Relaxed structures from a DFT study of Mn on Zr's site in Pb2ZrTiO6 (R3m)

They can include metastable forms and reference structures, such as a clean host or a free molecule. Learned potentials proposed many of the starting structures, and made any amorphous part.

A periodic cell (MnO78Pb26Ti13Zr12, atomic moments summing to 2.9 μB), relaxed in r2SCAN:
130
Lattice="11.4679 -3.3105 4.7477 8.6009 1.6552 -9.4954 2.867 8.2762 9.4954" pbc="T T T"
O 9.959 2.451 -7.621
Ti 8.622 1.68 -6.247
O 7.188 0.816 -5.331
O 10.046 0.821 -5.323
O 8.621 3.311 -5.324
O 12.942 0.84 -5.244
Pb 11.43 3.31 -4.767
Zr 11.488 -0.027 -3.864
Zr 17.23 0.044 -3.926
Zr 8.575 4.959 -3.868
O 15.718 -0.884 -2.904
O 18.692 -0.946 -2.889
O 11.424 1.743 -2.869
O 5.701 1.761 -2.874
O 17.172 1.752 -2.852
O 7.074 4.081 -2.853
O 10.124 4.095 -2.883
O 12.833 4.056 -2.866
O 12.999 -0.894 -2.844
Pb 11.371 6.644 -2.451
Pb 8.638 1.615 -2.444
Pb 14.416 1.673 -2.425
Ti 14.306 -1.64 -1.487
Ti 5.754 3.328 -1.501
Ti 11.485 3.295 -1.513
Ti 17.209 3.322 -1.506
O 2.822 0.002 -0.558
O 14.384 0.008 -0.555
O 8.6 0.059 -0.552
O 4.331 2.436 -0.569
O 9.995 2.455 -0.555
O 12.881 2.46 -0.561
O 15.761 2.493 -0.551
O 18.639 2.496 -0.566
O 11.441 4.944 -0.572
O 17.195 4.987 -0.576
O 12.916 7.428 -0.573
O 10.056 7.475 -0.565
O 7.214 2.466 -0.55
Pb 5.884 0.071 -0.078
Pb 11.351 0.072 -0.063
Pb 8.603 4.814 -0.08
Pb 17.137 0.028 -0.037
Pb 14.37 4.987 -0.022
Mn 8.609 1.66 0.693
Zr 2.928 1.634 0.911
Zr 14.306 1.66 0.907
Zr 11.416 6.566 0.867
O 7.26 0.893 1.694
O 9.949 0.875 1.691
O 8.613 3.212 1.691
O 5.839 -1.496 1.881
O 11.426 -1.499 1.879
O 4.484 0.811 1.888
O 12.731 0.833 1.876
O 15.829 0.774 1.905
O 2.876 3.417 1.879
O 14.352 3.432 1.88
O 20.121 3.394 1.87
O 7.263 5.639 1.873
O 9.943 5.645 1.88
O 18.694 5.675 1.87
O 13.032 5.825 1.868
O 15.724 5.761 1.877
O 11.549 8.343 1.857
Pb 8.618 -1.306 2.201
Pb 6.035 3.135 2.199
Pb 11.186 3.127 2.212
Pb 14.501 -1.754 2.297
Pb 17.197 3.426 2.307
Pb 14.165 8.118 2.263
Pb 8.577 8.512 2.251
Ti 5.66 -0.048 3.282
Ti 11.579 -0.045 3.281
Ti 14.3 4.918 3.26
Ti 20.065 5.019 3.253
Ti 8.593 5.057 3.274
O 7.217 -0.759 4.142
O 11.415 1.654 4.147
O 7.204 4.07 4.142
O 9.997 4.091 4.15
O 10.041 -0.791 4.153
O 12.924 -0.793 4.232
O 17.195 1.625 4.214
O 5.79 1.662 4.154
O 15.78 4.144 4.183
O 18.62 4.142 4.178
O 12.915 4.159 4.218
O 8.58 6.595 4.236
O 14.314 6.629 4.181
O 20.04 6.593 4.219
O 4.279 4.192 4.25
Pb 8.588 1.685 4.668
Pb 14.359 1.667 4.746
Pb 5.676 6.639 4.735
Pb 11.503 6.64 4.719
Pb 17.245 6.563 4.72
Zr 5.726 3.307 5.594
Zr 11.448 3.321 5.587
Zr 17.246 3.28 5.637
Zr 8.622 8.288 5.609
O 7.252 2.449 6.63
O 9.948 2.433 6.629
O 12.946 2.412 6.598
O 15.643 2.512 6.629
O 17.246 5.048 6.627
O 5.828 5.08 6.603
O 11.477 5.078 6.63
O 4.35 7.377 6.623
O 10.122 7.428 6.637
O 12.795 7.436 6.621
O 7.038 7.51 6.621
Pb 11.529 0.089 7.05
Pb 8.537 4.925 7.067
Pb 14.356 4.861 7.052
Ti 14.38 1.63 8.006
Ti 5.724 6.608 8.01
Ti 11.471 6.605 7.984
O 12.898 0.827 8.909
O 14.296 3.333 8.919
O 7.17 5.797 8.93
O 10.051 5.82 8.937
O 12.916 5.841 8.931
O 18.684 5.844 8.9
O 15.814 5.758 8.952
Pb 11.489 3.287 9.469
Pb 2.907 8.229 9.468
Zr 8.629 5.015 10.387
Zr 14.313 5.006 10.39
O 12.818 4.08 11.373

A periodic cell (MnO78Pb26Ti13Zr12, charge +2, atomic moments summing to 1 μB), relaxed in r2SCAN:
130
Lattice="11.4679 -3.3105 4.7477 8.6009 1.6552 -9.4954 2.867 8.2762 9.4954" pbc="T T T"
O 9.998 2.414 -7.593
Ti 8.622 1.688 -6.23
O 7.176 0.821 -5.319
O 10.023 0.8 -5.293
O 12.911 0.842 -5.254
O 15.796 0.832 -5.324
O 8.626 3.314 -5.311
Pb 11.434 3.303 -4.748
Zr 17.241 0.045 -3.899
Zr 8.593 4.965 -3.857
Zr 11.496 -0.034 -3.841
O 15.761 -0.959 -2.889
O 18.716 -0.95 -2.886
O 11.426 1.739 -2.853
O 7.061 4.101 -2.858
O 10.118 4.092 -2.852
O 12.842 4.053 -2.863
O 13.024 -0.884 -2.846
O 17.159 1.745 -2.837
O 5.662 1.766 -2.849
Pb 8.691 1.607 -2.414
Pb 14.421 1.682 -2.427
Pb 11.471 6.633 -2.445
Ti 14.324 -1.652 -1.478
Ti 5.779 3.312 -1.484
Ti 11.492 3.281 -1.49
Ti 17.219 3.325 -1.49
O 14.361 0.008 -0.564
O 4.305 2.483 -0.553
O 7.183 2.505 -0.552
O 12.894 2.454 -0.564
O 18.64 2.487 -0.554
O 11.457 4.948 -0.569
O 17.236 4.987 -0.558
O 12.907 7.418 -0.569
O 10.046 7.468 -0.553
O 2.847 -0.01 -0.533
O 8.565 0.18 -0.493
O 10.007 2.471 -0.526
O 15.766 2.494 -0.545
Pb 5.984 0.026 -0.086
Pb 11.487 -0.013 -0.075
Pb 8.678 4.738 -0.106
Pb 17.171 0.06 -0.023
Pb 14.35 5.018 -0.023
Mn 8.698 1.565 0.786
Zr 2.962 1.622 0.927
Zr 14.326 1.669 0.904
Zr 11.41 6.579 0.872
O 8.567 3.122 1.627
O 9.953 0.834 1.686
O 7.313 0.873 1.725
O 5.835 -1.501 1.889
O 11.396 -1.507 1.884
O 4.539 0.844 1.9
O 12.734 0.802 1.862
O 15.822 0.777 1.893
O 2.87 3.409 1.898
O 14.318 3.428 1.895
O 20.063 3.404 1.899
O 7.294 5.599 1.881
O 9.963 5.579 1.88
O 18.719 5.732 1.871
O 13.013 5.802 1.863
O 15.706 5.76 1.905
O 11.543 8.332 1.886
Pb 6.061 3.067 2.224
Pb 14.539 -1.701 2.307
Pb 8.625 -1.565 2.296
Pb 11.457 3.288 2.319
Pb 17.223 3.365 2.332
Pb 14.145 8.147 2.279
Pb 8.587 8.526 2.283
Ti 5.669 -0.086 3.294
Ti 11.594 -0.056 3.303
Ti 14.345 4.938 3.27
Ti 20.083 4.986 3.256
Ti 8.621 5.061 3.297
O 11.449 1.649 4.15
O 7.234 4.048 4.137
O 10.013 4.062 4.149
O 10.035 -0.786 4.158
O 5.826 1.633 4.169
O 17.188 1.669 4.191
O 4.297 4.167 4.241
O 12.872 4.154 4.166
O 15.758 4.15 4.221
O 18.609 4.199 4.207
O 14.28 6.625 4.2
O 20.082 6.638 4.156
O 12.916 -0.822 4.257
O 8.611 6.583 4.268
Pb 14.414 1.634 4.744
Pb 8.617 1.677 4.678
Pb 17.263 6.538 4.729
Pb 11.525 6.697 4.71
Pb 5.715 6.618 4.754
Zr 5.74 3.285 5.59
Zr 11.466 3.305 5.611
Zr 8.63 8.293 5.637
Zr 17.292 3.242 5.651
O 9.974 2.403 6.631
O 12.972 2.427 6.609
O 7.282 2.469 6.642
O 15.662 2.501 6.634
O 5.821 5.06 6.602
O 4.365 7.368 6.637
O 17.196 5.019 6.656
O 11.471 5.081 6.662
O 7.063 7.469 6.652
O 10.145 7.473 6.669
O 12.794 7.465 6.674
Pb 14.469 4.803 7.024
Pb 11.561 0.092 7.066
Pb 8.487 4.917 7.063
Ti 11.489 6.522 7.948
Ti 14.396 1.62 8.014
Ti 5.736 6.633 8.022
O 12.909 0.84 8.938
O 14.347 3.338 8.921
O 7.155 5.76 8.942
O 18.662 5.803 8.927
O 15.788 5.809 8.966
O 10.033 5.874 8.955
O 12.887 5.864 8.983
Pb 11.475 3.294 9.482
Pb 2.931 8.241 9.483
Zr 8.612 5.005 10.392
Zr 14.329 4.984 10.388
O 12.828 4.068 11.373

A periodic cell (MnO36Pb12Ti6Zr5, atomic moments summing to 2.9 μB), relaxed in r2SCAN with forces of up to 0.14 eV/Å left:
60
Lattice="5.7339 -6.621 -4.7477 -2.867 8.2762 -4.7477 5.7339 6.621 4.7477" pbc="T T T"
O 4.369 2.504 -7.784
Ti 2.812 1.621 -6.21
O 5.8 -1.692 -5.268
O 4.321 0.852 -5.341
O 2.899 3.313 -5.324
O 4.327 5.739 -5.331
O 7.106 5.707 -5.306
O 1.425 5.841 -5.257
Pb 5.787 3.344 -4.84
Pb 0.06 3.325 -4.737
Zr 5.745 -0.003 -3.892
Zr 2.871 4.992 -3.887
Zr 8.645 5.019 -3.933
O 1.343 9.143 -3.021
O 7.269 -0.935 -2.868
O 1.382 4.069 -2.869
O 2.831 6.767 -2.872
O 8.577 6.756 -2.867
O 4.224 -0.806 -2.85
O 5.798 1.758 -2.838
O 7.145 4.093 -2.843
O 4.432 4.16 -2.831
O 4.159 9.108 -2.841
O 7.293 9.099 -2.845
Pb 5.978 -3.433 -2.515
Pb 2.758 1.549 -2.453
Pb 8.51 1.886 -2.457
Pb 0.047 6.944 -2.537
Pb 5.805 6.504 -2.449
Ti 2.886 -1.704 -1.506
Ti -0.021 3.344 -1.498
Ti 5.683 3.296 -1.508
Ti 2.966 8.232 -1.466
Ti 8.586 -1.542 -1.448
O 5.791 4.978 -0.558
O 1.417 7.511 -0.598
O 2.823 9.929 -0.572
O 8.59 -0.015 -0.488
O 2.888 0.09 -0.535
O 1.489 2.454 -0.525
O 4.3 2.482 -0.492
O 7.187 2.506 -0.545
O 10.052 2.488 -0.535
O 4.317 7.459 -0.521
O 7.185 7.457 -0.52
O 4.349 12.473 -0.483
Pb 0.111 0.101 -0.056
Pb 5.577 0.075 -0.078
Pb 2.759 4.773 -0.07
Pb 8.571 4.962 -0.006
Mn 2.852 1.637 0.715
Zr 8.59 1.663 0.924
Zr 5.673 6.561 0.939
O 2.844 3.198 1.72
O 8.607 3.444 1.913
O 4.221 5.608 1.926
O 7.279 5.816 1.904
O 5.79 8.342 1.905
O 4.364 10.644 1.897
Pb 5.408 3.143 2.195

A periodic cell (MnO36Pb12Ti6Zr5, charge +3), relaxed in HSE06 with forces of up to 0.14 eV/Å left:
60
Lattice="5.7339 -6.621 -4.7477 -2.867 8.2762 -4.7477 5.7339 6.621 4.7477" pbc="T T T"
O 4.558 2.411 -7.659
O 1.662 2.583 -7.656
Ti 2.734 1.594 -6.138
O 7.088 5.688 -5.394
O 5.622 -1.641 -5.308
O 4.206 0.791 -5.297
O 2.914 3.335 -5.334
O 1.427 5.882 -5.332
O 4.272 5.92 -5.311
Pb 3.1 -1.542 -4.91
Pb 2.91 8.11 -4.811
Pb 5.735 3.294 -4.733
Zr 2.819 4.943 -3.91
Zr 8.579 5.083 -3.924
Zr 5.823 0.001 -3.834
Mn 0.046 9.696 -3.694
O 7.298 -0.978 -2.863
O 5.711 1.772 -2.862
O 1.306 4.088 -2.864
O 7.093 4.141 -2.885
O 4.376 4.214 -2.872
O 2.745 6.761 -2.892
O 8.543 6.799 -2.86
O 4.165 9.02 -2.87
O 1.358 9.244 -2.905
O 4.245 -0.88 -2.85
O 1.563 -0.762 -2.704
Pb 8.678 1.961 -2.519
Pb 5.709 6.352 -2.477
Pb 5.737 -3.285 -2.436
Pb 2.954 1.79 -2.355
Pb 0.043 6.459 -2.381
Ti 2.841 -1.849 -1.689
Ti 8.602 -1.501 -1.463
Ti -0.008 3.256 -1.478
Ti 5.805 3.263 -1.438
Ti 2.974 8.18 -1.404
O 1.268 2.411 -0.602
O 9.963 2.513 -0.557
O 4.331 2.661 -0.6
O 5.77 5.009 -0.56
O 1.385 7.466 -0.605
O 2.876 9.88 -0.575
O 4.297 12.435 -0.591
O 8.727 -0.014 -0.499
O 7.181 2.449 -0.532
O 4.242 7.366 -0.479
O 7.128 7.505 -0.47
O 3.007 0.474 -0.285
Pb 11.393 0.171 -0.072
Pb 3.038 4.82 -0.143
Pb 5.641 9.887 0.02
Zr 8.565 1.614 0.891
Zr 5.77 6.544 0.952
O 2.771 2.985 1.478
O 4.241 5.489 1.848
O 8.578 3.382 1.918
O 5.567 8.344 1.88
O 4.271 10.709 1.855
Pb 5.677 3.261 2.335

A periodic cell (MnO36Pb12Ti6Zr5, charge +3), relaxed in HSE06 with forces of up to 0.12 eV/Å left:
60
Lattice="5.7339 -6.621 -4.7477 -2.867 8.2762 -4.7477 5.7339 6.621 4.7477" pbc="T T T"
O 1.669 2.602 -7.659
O 4.51 2.374 -7.64
Ti 2.768 1.607 -6.149
O 7.072 5.639 -5.409
O 5.633 -1.641 -5.311
O 4.206 0.775 -5.287
O 2.934 3.343 -5.336
O 1.419 5.863 -5.332
O 4.272 5.902 -5.318
Pb 3.086 -1.545 -4.898
Pb 2.814 8.177 -4.782
Pb 5.733 3.309 -4.744
Zr 2.821 4.948 -3.91
Zr 8.58 5.083 -3.93
Zr 5.822 -0.001 -3.826
Mn 0.031 9.698 -3.688
O 7.305 -0.971 -2.864
O 5.71 1.772 -2.858
O 1.302 4.087 -2.869
O 7.095 4.136 -2.89
O 4.386 4.242 -2.868
O 2.712 6.771 -2.901
O 8.531 6.793 -2.864
O 4.16 9.025 -2.892
O 1.378 9.22 -2.87
O 4.252 -0.882 -2.836
O 1.579 -0.752 -2.728
Pb 8.685 1.936 -2.52
Pb 5.71 6.377 -2.463
Pb 5.771 -3.29 -2.428
Pb 0.043 6.531 -2.374
Pb 2.749 11.491 -2.407
Pb 2.957 1.735 -2.325
Ti 2.842 -1.852 -1.681
Ti 8.595 -1.515 -1.459
Ti -0.008 3.282 -1.487
Ti 5.819 3.283 -1.453
Ti 2.939 8.176 -1.424
O 1.267 2.414 -0.603
O 9.964 2.518 -0.571
O 4.351 2.672 -0.593
O 5.81 5.022 -0.571
O 1.383 7.461 -0.585
O 2.891 9.885 -0.582
O 4.286 12.44 -0.593
O 8.739 -0.026 -0.506
O 7.19 2.456 -0.546
O 4.237 7.366 -0.518
O 7.132 7.527 -0.493
O 3.01 0.423 -0.29
Pb 3.02 4.771 -0.129
Pb 0.019 0.222 -0.036
Pb 5.64 9.892 0.024
Zr 8.573 1.619 0.874
Zr 5.776 6.542 0.946
O 2.76 2.995 1.527
O 4.257 5.465 1.837
O 8.571 3.384 1.92
O 5.554 8.341 1.865
O 4.275 10.711 1.852

A periodic cell (MnO36Pb12Ti6Zr5, charge +2, net moment 1 μB), relaxed in HSE06 with forces of up to 0.21 eV/Å left:
60
Lattice="5.7339 -6.621 -4.7477 -2.867 8.2762 -4.7477 5.7339 6.621 4.7477" pbc="T T T"
O 1.68 2.513 -7.606
Ti 2.668 1.628 -6.159
O 5.538 -1.533 -5.426
O 4.323 5.795 -5.358
O 4.242 0.901 -5.258
O 2.959 3.34 -5.34
O 7.093 5.744 -5.329
O 1.404 5.885 -5.298
Pb 3.016 -1.667 -4.869
Pb 5.584 3.332 -4.822
Zr 2.749 4.968 -3.903
Zr 8.508 5.069 -3.899
Zr 5.799 0.011 -3.825
O 1.543 9.175 -3.104
O -1.024 8.854 -2.991
O 7.215 -1.019 -2.873
O 4.179 -0.809 -2.878
O 1.249 4.086 -2.899
O 4.333 4.203 -2.87
O 2.909 6.763 -2.911
O 5.639 1.754 -2.814
O 7.055 4.114 -2.79
O 8.688 6.725 -2.755
O 4.247 9.078 -2.845
Pb 6.015 -3.343 -2.506
Pb 8.732 1.925 -2.517
Pb 5.517 6.351 -2.48
Pb 3.011 1.603 -2.446
Pb -0.226 6.842 -2.266
Ti 2.906 -1.774 -1.595
Ti -0.002 3.306 -1.551
Ti 5.795 3.263 -1.454
Ti 2.94 8.231 -1.462
Ti 8.641 -1.507 -1.438
O 1.325 7.519 -0.663
O 1.215 2.495 -0.565
O 9.875 2.635 -0.559
O 2.854 9.925 -0.619
O 8.581 0.006 -0.495
O 2.884 0.273 -0.529
O 4.205 2.525 -0.507
O 7.075 2.495 -0.47
O 5.629 4.973 -0.543
O 4.202 7.441 -0.493
O 7.102 7.518 -0.456
O 4.303 12.488 -0.516
Pb 5.902 -0.047 -0.094
Pb 0.39 0.109 -0.117
Pb 2.973 4.696 -0.089
Pb 5.575 9.949 -0.02
Mn 3.142 1.508 0.784
Zr 8.701 1.621 0.924
Zr 5.711 6.557 0.943
O 2.729 2.98 1.596
O 4.213 10.623 1.79
O 8.556 3.42 1.947
O 4.165 5.561 1.871
O 5.515 8.336 1.925
O 7.192 5.821 2.014
Pb 5.789 3.27 2.308

A periodic cell (MnO36Pb12Ti6Zr5, charge +1, net moment 2 μB), relaxed in HSE06 with forces of up to 0.30 eV/Å left:
60
Lattice="5.7339 -6.621 -4.7477 -2.867 8.2762 -4.7477 5.7339 6.621 4.7477" pbc="T T T"
O 4.463 2.5 -7.791
O 1.609 2.509 -7.584
Ti 2.73 1.595 -6.171
O 4.329 5.768 -5.356
O 5.625 -1.644 -5.298
O 4.279 0.865 -5.332
O 2.921 3.313 -5.323
O 7.105 5.762 -5.34
O 1.377 5.889 -5.257
Pb 2.981 -1.644 -4.769
Pb 5.66 3.293 -4.796
Zr 5.808 -0.021 -3.866
Zr 2.795 4.964 -3.916
Zr 8.523 5.057 -3.898
O 1.322 9.083 -3.097
O 7.244 -0.988 -2.867
O 4.169 -0.772 -2.857
O 5.669 1.761 -2.864
O 1.288 4.105 -2.871
O 4.36 4.185 -2.875
O 2.927 6.764 -2.9
O 4.153 9.136 -2.875
O 7.062 4.114 -2.83
O 8.653 6.77 -2.849
Pb 6.053 -3.488 -2.541
Pb 8.719 1.929 -2.462
Pb 5.555 6.383 -2.476
Pb 2.979 1.575 -2.431
Pb -0.112 6.787 -2.436
Ti 2.91 -1.711 -1.527
Ti 0.039 3.342 -1.481
Ti 5.752 3.253 -1.466
Ti 8.602 -1.507 -1.428
Ti 2.937 8.229 -1.436
O 1.341 2.496 -0.557
O 4.251 2.45 -0.556
O 9.959 2.544 -0.552
O 5.619 4.955 -0.564
O 1.403 7.49 -0.608
O 2.836 9.92 -0.6
O 4.291 12.442 -0.561
O 8.545 -0.005 -0.473
O 2.787 0.157 -0.543
O 7.113 2.507 -0.521
O 7.163 7.444 -0.482
O 4.262 7.461 -0.521
Pb 5.809 0.021 -0.054
Pb 0.244 0.121 -0.074
Pb 2.965 4.771 -0.062
Pb 5.634 9.946 0.028
Mn 2.965 1.556 0.765
Zr 8.664 1.659 0.946
Zr 5.714 6.577 0.939
O 2.813 3.085 1.588
O 4.263 10.662 1.836
O 8.592 3.445 1.929
O 4.177 5.607 1.876
O 7.193 5.747 1.936
O 5.596 8.351 1.902
Pb 5.778 3.32 2.325

A periodic cell (MnO36Pb12Ti6Zr5, net moment 3 μB), relaxed in HSE06 with forces of up to 0.13 eV/Å left:
60
Lattice="5.7339 -6.621 -4.7477 -2.867 8.2762 -4.7477 5.7339 6.621 4.7477" pbc="T T T"
O 4.423 2.524 -7.805
Ti 2.735 1.6 -6.182
O 4.297 0.874 -5.359
O 2.917 3.308 -5.322
O 4.343 5.747 -5.342
O 7.117 5.744 -5.33
O 1.406 5.87 -5.269
O 5.669 -1.715 -5.244
Pb 5.652 3.349 -4.801
Pb 2.985 -1.661 -4.731
Zr 5.807 0.001 -3.89
Zr 2.779 4.964 -3.913
Zr 8.559 5.048 -3.889
O 1.348 9.125 -3.071
O 7.246 -0.956 -2.862
O 4.19 -0.745 -2.892
O 5.665 1.773 -2.87
O 1.3 4.077 -2.856
O 4.375 4.202 -2.888
O 2.916 6.752 -2.894
O 8.641 6.779 -2.87
O 4.162 9.124 -2.854
O 7.068 4.121 -2.832
O 7.32 9.116 -2.842
Pb 6.055 -3.452 -2.531
Pb 2.985 1.498 -2.457
Pb 5.533 6.395 -2.488
Pb -0.062 7.004 -2.534
Pb 8.756 1.882 -2.447
Ti 2.853 -1.719 -1.484
Ti 5.765 3.265 -1.492
Ti 0.062 3.35 -1.465
Ti 8.589 -1.525 -1.434
Ti 2.93 8.242 -1.448
O 2.842 0.069 -0.565
O 4.247 2.46 -0.563
O 10.005 2.488 -0.557
O 5.635 4.954 -0.569
O 1.41 7.494 -0.616
O 2.833 9.92 -0.582
O 8.585 -0.023 -0.48
O 1.414 2.464 -0.519
O 7.124 2.507 -0.535
O 7.177 7.449 -0.485
O 4.266 7.472 -0.527
O 4.338 12.42 -0.508
Pb 5.646 0.048 -0.029
Pb 0.157 0.132 -0.049
Pb 2.928 4.774 -0.026
Pb 5.638 9.929 0.04
Mn 2.889 1.638 0.687
Zr 8.626 1.662 0.95
Zr 5.729 6.554 0.934
O 2.873 3.174 1.684
O 8.638 3.446 1.898
O 4.19 5.637 1.89
O 7.231 5.755 1.924
O 5.625 8.329 1.896
O 4.278 10.632 1.87
Pb 5.485 3.16 2.261

A periodic cell (MnO36Pb12Ti6Zr5, charge -1, net moment 4 μB), relaxed in HSE06:
60
Lattice="5.7339 -6.621 -4.7477 -2.867 8.2762 -4.7477 5.7339 6.621 4.7477" pbc="T T T"
O 4.1 2.343 -7.587
Ti 2.909 1.684 -6.222
O 5.73 -1.734 -5.255
O 4.252 0.801 -5.293
O 2.794 3.306 -5.285
O 4.311 5.743 -5.337
O 7.106 5.714 -5.339
O 1.449 5.862 -5.295
Pb 5.801 3.381 -4.779
Pb 5.725 -6.495 -4.734
Pb 2.941 -1.583 -4.729
Pb 0.147 3.214 -4.728
Zr 5.802 0.018 -3.878
Zr 8.679 4.985 -3.934
Zr 2.889 4.997 -3.842
O 1.318 9.115 -2.991
O 7.25 -0.981 -2.87
O 4.244 -0.803 -2.865
O 5.76 1.744 -2.882
O 1.354 4.073 -2.853
O 4.413 4.142 -2.884
O 7.127 4.054 -2.935
O 2.758 6.769 -2.875
O 7.145 9.019 -2.854
O 4.124 9.101 -2.86
O 8.442 6.653 -2.837
Pb 5.986 6.647 -2.46
Pb 0.089 6.95 -2.512
Pb 5.893 -3.298 -2.436
Pb 2.952 1.565 -2.388
Pb 8.684 1.894 -2.445
Ti 2.853 -1.717 -1.481
Ti 8.591 -1.562 -1.451
Ti 0.038 3.332 -1.462
Ti 5.775 3.344 -1.519
Ti 2.968 8.227 -1.462
O 4.404 2.537 -0.622
O 7.23 2.524 -0.595
O 5.806 4.986 -0.587
O 1.403 7.478 -0.607
O 2.79 9.914 -0.603
O 8.605 -0.051 -0.51
O 2.906 0.061 -0.53
O 1.44 2.44 -0.512
O 10.077 2.421 -0.541
O 4.265 7.478 -0.505
O 7.128 7.478 -0.541
O 4.376 12.468 -0.465
Pb 5.511 0.069 -0.048
Pb 2.878 4.76 -0.001
Mn 2.769 1.609 0.752
Zr 8.533 1.696 0.916
Zr 5.748 6.553 0.918
O 2.859 3.216 1.746
O 8.639 3.439 1.915
O 4.217 5.623 1.879
O 7.296 5.786 1.91
O 5.742 8.326 1.882
O 4.316 10.605 1.919
Pb 5.319 3.079 2.181

A periodic cell (MnO36Pb12Ti6Zr5, charge -2, net moment 5 μB), relaxed in HSE06:
60
Lattice="5.7339 -6.621 -4.7477 -2.867 8.2762 -4.7477 5.7339 6.621 4.7477" pbc="T T T"
O 4.153 2.283 -7.573
Ti 2.917 1.689 -6.23
O 5.725 -1.696 -5.289
O 4.257 0.801 -5.278
O 2.799 3.295 -5.296
O 1.461 5.787 -5.342
O 4.308 5.762 -5.31
O 7.137 5.764 -5.304
Pb 0.1 3.238 -4.759
Pb 5.71 -6.501 -4.726
Pb 2.953 -1.634 -4.743
Pb 5.773 3.37 -4.741
Zr 5.782 0.025 -3.887
Zr 2.879 4.989 -3.855
Zr 8.655 4.977 -3.911
O 4.305 -0.934 -2.898
O 7.244 -0.927 -2.875
O 5.747 1.747 -2.878
O 1.33 4.079 -2.897
O 4.371 4.082 -2.876
O 7.078 4.084 -2.928
O 2.777 6.717 -2.866
O 1.501 9.049 -2.867
O 7.197 9.027 -2.893
O 8.456 6.653 -2.838
O 4.202 9.052 -2.842
Pb 5.936 6.644 -2.452
Pb 0.085 6.942 -2.493
Pb 5.653 -3.182 -2.428
Pb 8.743 1.739 -2.434
Pb 2.891 1.656 -2.299
Ti 2.807 -1.69 -1.495
Ti 8.579 -1.647 -1.474
Ti 5.77 3.319 -1.504
Ti 0.028 3.366 -1.495
Ti 2.925 8.257 -1.491
O 2.967 -0.055 -0.606
O 8.632 -0.022 -0.561
O 10.07 2.429 -0.575
O 1.411 2.486 -0.611
O 4.399 2.495 -0.585
O 7.213 2.511 -0.592
O 5.771 4.968 -0.585
O 1.404 7.463 -0.586
O 7.12 7.472 -0.58
O 2.8 9.914 -0.578
O 4.267 7.458 -0.536
O 4.363 12.433 -0.483
Pb 5.476 0.082 -0.028
Pb 2.89 4.85 0.052
Zr 8.537 1.645 0.872
Mn 2.732 1.672 0.901
Zr 5.764 6.578 0.879
O 5.732 8.342 1.842
O 8.681 3.396 1.86
O 2.984 3.453 1.897
O 4.238 5.765 1.881
O 7.314 5.756 1.873
O 4.315 10.612 1.89
Pb 5.346 3.111 2.218

A periodic cell (MnO36Pb12Ti6Zr5, charge -3), relaxed in HSE06 with forces of up to 0.18 eV/Å left:
60
Lattice="5.7339 -6.621 -4.7477 -2.867 8.2762 -4.7477 5.7339 6.621 4.7477" pbc="T T T"
O 4.269 2.451 -7.625
Ti 2.824 1.636 -6.203
O 4.334 0.854 -5.326
O 2.939 3.287 -5.283
O 4.356 5.732 -5.29
O 7.166 5.74 -5.315
O 5.664 -1.715 -5.221
O 1.401 5.79 -5.233
Pb 2.909 -1.654 -4.7
Pb 5.683 3.362 -4.735
Zr 5.765 -0.025 -3.89
Zr 2.775 4.946 -3.911
Zr 8.598 5.034 -3.879
O 4.167 -0.783 -2.858
O 5.678 1.734 -2.859
O 7.137 4.029 -2.9
O 4.402 4.138 -2.877
O 3 6.684 -2.867
O 8.687 6.726 -2.852
O 4.232 9.079 -2.902
O 7.233 -0.903 -2.837
O 1.355 4.056 -2.817
O 1.537 8.988 -2.822
O 7.284 9.054 -2.842
Pb 6.221 -3.539 -2.576
Pb -0.086 7.13 -2.587
Pb 5.463 6.563 -2.464
Pb 8.64 1.836 -2.429
Pb 2.911 1.55 -2.264
Ti 2.893 -1.706 -1.475
Ti 8.594 -1.625 -1.479
Ti 5.729 3.288 -1.491
Ti 0.053 3.356 -1.477
Ti 2.787 8.301 -1.52
O 10.012 2.44 -0.596
O 7.209 2.473 -0.591
O 5.731 4.995 -0.597
O 4.364 7.503 -0.589
O 2.91 9.909 -0.567
O 4.294 12.33 -0.584
O 2.826 -0.125 -0.51
O 8.601 -0.056 -0.533
O 1.348 2.491 -0.497
O 4.419 2.526 -0.497
O 1.456 7.454 -0.529
O 7.247 7.455 -0.496
Pb 5.647 0.122 0.031
Pb 0.193 0.164 0.012
Pb 5.589 9.867 -0.012
Pb 2.903 4.716 0.062
Mn 2.925 1.637 0.642
Zr 8.656 1.65 0.887
Zr 5.723 6.596 0.874
O 8.616 3.412 1.844
O 4.326 10.613 1.849
O 2.833 3.37 1.887
O 4.235 5.672 1.877
O 7.219 5.72 1.88
O 5.725 8.335 1.875
Pb 5.575 3.27 2.322
